| Crystal | Symmetry | Case | Method | Result | expt. |
|---|---|---|---|---|---|
| Co$_{4}$Ge$_{3}$Sb$_{6}$Te$_{3}$ | R-3 | temperature: 300, bands: hse06, carriers: electrons, doping: 19 | AMSET without the carriers' screening of phonons (r2SCAN's bands fitted to HSE06's, with spin-orbit coupling) | AMSET-predicted Seebeck coefficient α at 300 K for 10¹⁹ cm⁻³ electron doping -435 μV K⁻¹; AMSET-calculated power factor (PF) at 300 K, maximised over electron concentration 62.7 μW/(cm K²); maximum n-type power factor along the best axis at 300 K (AMSET) 65.7 μW/(cm K²); thermoelectric power factor (PF) anisotropy ratio, best/worst axis, with electron doping optimised for the best axis (AMSET, T = 300 K) 1.2; maximum n-type thermoelectric figure of merit at 300 K for an assumed κ$_{L}$ 1.01 | - |
| Cs$_{2}$RbBi$_{2}$NbV$_{2}$O$_{12}$ | C2/c | - | GGA-PBEsol | atomic volume 17.6 Å^3/atom | - |
| C12H10 | P21/c | (010) surface | r2SCAN+rVV10 | γ$_{surf}$ 0.14 J/m² | - |
| PbZrO3 | R-3 | - | r2SCANh | net spin moment 0.00 μ_B/atom | - |
| L11 CoPt | - | (0001)-oriented surface | r2SCAN meta-GGA | γ$_{surf}$ 1.85 J/m² | - |
| Sc$_{2}$SbO$_{2}$ | I4/mmm | (001)-oriented surface | r2SCAN meta-GGA | electron work function 5.69 eV | - |
| ordered ZnTe$_{0.125}$Se$_{0.875}$ | F-43m | - | HSE06 hybrid DFT | calculated E$_{g}$ 2.06 eV | - |
| Bi$_{2}$CuI$_{7}$ | P1 | - | r2SCAN+rVV10 | atomic volume 39.3 Å^3/atom | - |
| PdHfO$_{4}$ | Cmmm | - | r2SCAN meta-GGA | ρ 8.31 g cm⁻³; atomisation energy per atom 5.69 eV per atom | - |
| Ti2Ta3C4O | R-3m | - | r2SCAN meta-GGA | E$_{f}$ -1.19 eV per atom | - |
| Ta3Co2Ni4Zn3 | P-3m1 | - | r2SCAN meta-GGA | E$_{f}$ -0.24 eV per atom | - |
| Be2GeSiN4 | Pmn21 | - | r2SCAN meta-GGA | net spin moment 0.00 μ_B/atom | - |
| HgTaO$_{3}$ | I4$_{1}$22 | - | r2SCAN meta-GGA | lattice thermal conductivity κ$_{a}$ at 300 K from r2SCAN BTE calculations 2.54 W/(m K); lattice thermal conductivity along the b axis at 300 K (BTE, r2SCAN) 2.54 W/(m K); lattice contribution to the c-axis thermal conductivity at 300 K from Boltzmann transport theory at the r2SCAN level 2.11 W/(m K); thermal-conductivity-weighted median phonon mean free path at 300 K from r2SCAN BTE calculations 7.2 nm; r2SCAN-BTE orientationally averaged lattice thermal conductivity at 300 K in the isotopically pure limit 2.40 W/(m K); four-phonon contribution to the total scattering rate of heat-carrying phonons at 300 K (BTE, r2SCAN) 9.7 % | - |
| chalcopyrite CdSiAs$_{2}$ | - | temperature: 300, grain: 50 | r2SCAN meta-GGA | phonon thermal conductivity κ$_{ph}$ in the direction where it is highest, from the Boltzmann equation with r2SCAN at 300 K 7.99 W/(m K); r2SCAN-BTE orientationally averaged lattice thermal conductivity at 300 K in the isotopically pure limit 7.83 W/(m K); four-phonon contribution to the total scattering rate of heat-carrying phonons at 300 K (BTE, r2SCAN) 13.3 %; thermal-conductivity-weighted median phonon mean free path at 300 K from r2SCAN BTE calculations 243.8 nm; lattice thermal conductivity κ$_{a}$ at 300 K from r2SCAN BTE calculations 7.99 W/(m K); lattice thermal conductivity along the b axis at 300 K (BTE, r2SCAN) 7.99 W/(m K) | - |
| La$_{2}$Cu$_{2}$O$_{5}$ | Pnma | - | r2SCAN+U | atomic volume 16.2 Å^3/atom | La2Cu2O5 (Pbam): volume = 12.44 Å³/atom (10 K, diffraction) |
| Zr4N5 | I4/m | - | r2SCAN meta-GGA | E$_{f}$ -1.79 eV per atom | - |
| baddeleyite-type TiO$_{2}$ | P2$_{1}$/c | - | r2SCAN meta-GGA | atomic volume 9.7 Å^3/atom | volume = 8.68 Å³/atom (diffraction) |
| ZnGa3Al3 | R3 | - | r2SCAN, from the Fermi surface | average plasma frequency 10.64 eV | - |
| RhIrSe$_{3}$ | P2$_{1}$/c | - | r2SCAN+rVV10 | ρ 9.72 g cm⁻³; formation energy ΔE$_{cp}$ relative to the most competing phases 17 meV/atom; atomisation energy per atom 4.74 eV per atom | - |
| YCu3O3 | Im-3 | - | r2SCANh | E$_{f}$ -1.66 eV per atom | - |
| Ba2MoO5 | P4mm | - | mTASK | calculated E$_{g}$^dir − E$_{g}$ (mTASK) 0.10 eV | - |
| HfTaSi$_{2}$AsSe | P4mm | spin-orbit: if heavy | the bands' velocities (r2SCAN, with PBEsol's spin-orbit correction) | r2SCAN plasma energy including any spin-orbit correction 2.25 eV | - |
| Au2SbAsTe2 | P21/c | temperature: 300 | derived from AMSET without the carriers' screening of phonons (r2SCAN's bands fitted to HSE06's, with spin-orbit coupling), and from the phonons' Boltzmann equation (r2SCAN+rVV10) | maximum n-type thermoelectric figure of merit at 600 K (κ$_{L}$ scaled from 300 K) 2.70 | - |
| Cu2TiO4 | I41/amd | - | r2SCAN+U | bulk elastic modulus 105 GPa | - |
| Sr2Mg(BO3)2 | R-3m | - | r2SCAN+rVV10 | ρ 4.31 g cm⁻³; atomisation energy per atom 6.29 eV per atom | - |
| BaBiFeTiO$_{6}$ | Pmc2$_{1}$ | - | r2SCAN+U, with HSE06's ε∞ | highest longitudinal piezoelectric g constant 143.2 mV m/N; maximum electromechanical coupling coefficient k_t² 36.1 %; maximum thickness-shear mode (TSM) coupling k² 43.8 %; (e$_{31}$,f²/ε)_max 26.3 GPa | - |
| TlAgO$_{2}$ | P6$_{3}$/mmc | - | r2SCAN with spin-orbit coupling | E$_{inv}$ (r2SCAN, negative for inverted bands) 0.05 eV | - |
| Sr$_{3}$LaTi$_{4}$N$_{8}$ | P4mm | - | r2SCAN meta-GGA | smallest principal value of the plasma frequency tensor 2.07 eV; maximum plasma frequency over all directions 2.54 eV; plasma frequency along the a axis 2.54 eV; b-axis plasma frequency 2.54 eV; ω$_{p}$ (E ∥ c) 2.07 eV; square root of the Fermi-surface average of v_F² 3.43 10⁵ m/s | - |
| La$_{14}$Ti$_{12}$O$_{45}$ | P1 | - | r2SCANh | atomic volume 12.3 Å^3/atom | - |
| ordered LiHf$_{0.5}$Ti$_{0.5}$IrGe$_{0.5}$Si$_{0.5}$ | P-4m2 | temperature: 900, bands: hse06, carriers: holes, doping: 19 | perturbation theory (r2SCAN) | ε$_{∞}$ (AMSET input) 16.0 | - |
| SiB4CP4 | R3m | temperature: 300 | Boltzmann equation in r2SCAN | average κ$_{L}$ (r2SCAN, 300 K) 329.3 W/(m K); κ$_{lat}$ along the lowest-conductivity axis (T = 300 K, BTE, r²SCAN) 240.48 W/(m K); highest-to-lowest directional ratio of lattice thermal conductivity κ$_{l}$ at 300 K obtained by solving the BTE with r2SCAN force constants 1.55; mean ratio of phonon line width to phonon frequency at 300 K (DFT-BTE, r2SCAN) 0.15 %; Wigner coherence term as a fraction of the total lattice thermal conductivity at 300 K (r2SCAN, Boltzmann transport) 0.09 % | - |
| Mg$_{2}$InO$_{2}$(BO$_{3}$) | P2/m | temperature: 300 | Boltzmann equation in r2SCAN | mean κ$_{lat}$ at T = 300 K obtained by solving the phonon Boltzmann equation with r2SCAN force constants 9.68 W/(m K); κ$_{lat}$ along the lowest-conductivity axis (T = 300 K, BTE, r²SCAN) 4.80 W/(m K); highest-to-lowest directional ratio of lattice thermal conductivity κ$_{l}$ at 300 K obtained by solving the BTE with r2SCAN force constants 2.85; mean ratio of phonon line width to phonon frequency at 300 K (DFT-BTE, r2SCAN) 1.90 %; Wigner coherence term as a fraction of the total lattice thermal conductivity at 300 K (r2SCAN, Boltzmann transport) 5.00 % | - |